Simulation summary

- spinel CuV₂S₄: optB88-vdW average volume per atom 17.1 A^3/atom
- NH6AsO4 (I-42d): DFT (r2SCAN) average volume per atom 9.3 A^3/atom [experimental value: volume = 9.53 Å³/atom (diffraction)]
- chalcopyrite CuAlTe₂: HSE06+D3 average volume per atom 26.3 A^3/atom
- TiOCl (Pmmn): rev-vdW-DF2 average volume per atom 16.2 A^3/atom [experimental value: volume = 17.14 Å³/atom (diffraction)]
- BaZnP₂O₇ (P1̄, no. 2): revPBE+D3 average volume per atom 13.1 A^3/atom [experimental value: volume = 13.01 Å³/atom (diffraction)]
- beta-NbPt₃: hybrid DFT (HSE06) average volume per atom 15.4 A^3/atom [experimental value: volume = 15.35 Å³/atom (diffraction)]
- livingstonite (HgSb₄S₈): DFT-PBE average volume per atom 25.8 A^3/atom [experimental value: volume = 24.06 Å³/atom (diffraction)]
- karrooite (MgTi2O5) (Cmcm): r2SCAN+D4 average volume per atom 11.3 A^3/atom [experimental value: volume = 11.37 Å³/atom (diffraction)]
- Th3P4-type La₃S₄: B3LYP average volume per atom 25.0 A^3/atom [experimental value: volume = 23.76 Å³/atom (diffraction)]
- β-LiGaO₂: SCAN average volume per atom 10.7 A^3/atom [experimental value: volume = 10.75 Å³/atom (diffraction)]
- sulvanite (Cu₃VS₄): revPBE+D3 average volume per atom 18.1 A^3/atom [experimental value: volume = 19.59 Å³/atom (diffraction)]
- L21 Pd₂HfIn: PET-MAD (a learned potential that was trained on r2SCAN), at its own relaxed structure and not DFT's average volume per atom 17.5 A^3/atom
- α-K₂Hg₃Sn₂S₈: optB86b-vdW average volume per atom 27.3 A^3/atom [experimental value: volume = 27.20 Å³/atom (293 K, diffraction)]
- LiClO4 (Pnma): PBE+D3 average volume per atom 12.0 A^3/atom [experimental value: volume = 12.05 Å³/atom (diffraction)]
- BaAg₂SnS₄ (I222, no. 23): BLYP average volume per atom 28.6 A^3/atom [experimental value: volume = 24.78 Å³/atom (diffraction)]
- cubic Ag₂WO₄: r2SCANh average volume per atom 14.6 A^3/atom
- ZrSeS (P3m1, no. 156): B3LYP (remark: it relaxed far from the starting structure) average volume per atom 42.7 A^3/atom
- In₂Te₃ (Imm2, no. 44): DFT (r2SCAN) average volume per atom 37.4 A^3/atom [experimental value: In2Te3 (F-43m): volume = 35.18 Å³/atom (diffraction)]
- Nd₁₀OSe₁₄ (I4₁/acd, no. 142): SCAN average volume per atom 25.6 A^3/atom [experimental value: volume = 25.10 Å³/atom (293 K, diffraction)]
- DyVO4 (I41/amd): r2SCANh average volume per atom 13.2 A^3/atom [experimental value: volume = 13.34 Å³/atom (diffraction)]
- YIG (Y₃Fe₅O₁₂): rVV10 average volume per atom 12.0 A^3/atom [experimental value: volume = 11.79 Å³/atom (diffraction)]
- RbCu₂VS₄ (Ama2, no. 40): rVV10 average volume per atom 22.7 A^3/atom [experimental value: volume = 22.71 Å³/atom (293 K, diffraction)]
- NbFeSb half-Heusler: DFT-PBEsol average volume per atom 17.0 A^3/atom
- Zn3As2 (P42/nmc): revPBE average volume per atom 21.8 A^3/atom [experimental value: volume = 20.33 Å³/atom (diffraction)]